First-principles data

Y2Si2O7, (110) film, about 11 Å thick | HSE06@PBE | calculated E_gap 5.85 eV
VSn2SSe5 (Cm) | DFT (LDA) | calculated E_gap 0.00 eV
α-germanium selenide (No. 62) | HSE06@PBE | calculated E_gap 1.15 eV [experimental value: band gap 1.08 eV (powder, optical reflectance)]
AlIn₂PSb₂ (No. 44), (0 1 0)-oriented surface, 11.0 Å thin film | DFT-HSE06 (remark: doubtful: the step to a band edge, which was taken from another method's bands, may not hold here) | calculated E_gap 0.89 eV
AlLa₂LuO₆ (No. 12) | mBJ | calculated E_gap 3.98 eV
ordered Mg₀.₅Cd₀.₅S (No. 166), (11-20)-oriented surface, 7.6 Å thin film | HSE06@PBE | calculated E_gap 1.85 eV
zinc-blende Si₀.₅Ge₀.₅ (No. 216), (1 1 0)-oriented surface, slab thickness 21.8 Å, H-passivated | DFT (LDA) | calculated E_gap 0.78 eV [experimental value: Si0.5Ge0.5 (alloy, amorphous): optical gap 1.45 eV (film, hydrogenated a-Si,Ge:H, about 50 at.% Ge, glow discharge, Tauc plot)]
SiO2 (Cc) | HSE06@PBE | calculated E_gap 7.35 eV [experimental value: SiO2 (phase not stated): band gap 9.0 eV (indirect)]
AlGaO₆Sc₂ (No. 146) | revPBE | calculated E_gap 4.63 eV
GeSb₂SeTe₃ (No. 160) | DFT-HSE06 (remark: doubtful: the step to a band edge, which was taken from another method's bands, may not hold here) | calculated E_gap 0.40 eV
BiScSe2Te (R3m) | DFT (LDA) | calculated E_gap 0.66 eV
marcasite-type ruthenium diantimonide, (1 0 0)-oriented surface, 12.0 Å thin film | revTPSS | calculated E_gap 0.00 eV [experimental value: bulk RuSb2 (Pnnm): band gap 0.3 eV (powder, 300 K, thermal activation of conductivity)]
hafnium silicate (HfSiO₄) (No. 216) | r²SCAN0 | calculated E_gap 7.43 eV [experimental value: HfSiO4 (amorphous): band gap 6.0 eV]
FePt (R-3m) | DFT-PBEsol | calculated E_gap 0.00 eV [experimental value: FePt (P4/mmm): band gap 0 eV (metallic, no gap)]
Heusler Cu₂InLu (No. 225), (1 1 0)-oriented surface, 4.6 Å thin film | DFT-PBEsol | calculated E_gap 0.00 eV
ε-lutetium sulfide | HSE06@PBE | calculated E_gap 3.56 eV [experimental value: band gap 3.18 eV (corundum)]
Mg6SeTe5 (Cm) | PBEsol+D3(BJ) | calculated E_gap 2.14 eV
InTaO4, (001) film, about 8 Å thick, with Se for the outermost O | revTPSS | calculated E_gap 0.50 eV
Nb2C (P-3m1), (11-20) surface, 6.2 Å film | DFT-PBEsol | calculated E_gap 0.00 eV [experimental value: bulk NbC0.5 (alloy, orthorhombic): band gap 0 eV (a metal, no gap)]
ordered K₀.₅Na₀.₅H, (110) slab, approximately 10 Å thick, {100} in cubic notation, with rubidium replacing the outermost potassium | HSE06@PBE | calculated E_gap 3.23 eV
C₃Si₈Sn (No. 21) | DFT-PBEsol | calculated E_gap 0.00 eV
silicon (Si) | BLYP | calculated E_gap 0.89 eV [experimental value: band gap 1.12 eV (diamond cubic, 300 K, absorptance spectroscopy with Tauc analysis)]
CsInTe₃ (No. 14), (0 1 0)-oriented surface, 13.3 Å thin film | HSE06@PBE | calculated E_gap 1.83 eV
SSeW (No. 160), freestanding sheet, thickness 1 layer | HSE06@PBE | calculated E_gap 2.28 eV [experimental value: SSeW (R3m): optical gap 1.77 eV (film, 1 layer, 295 K, micro-photoluminescence peak)]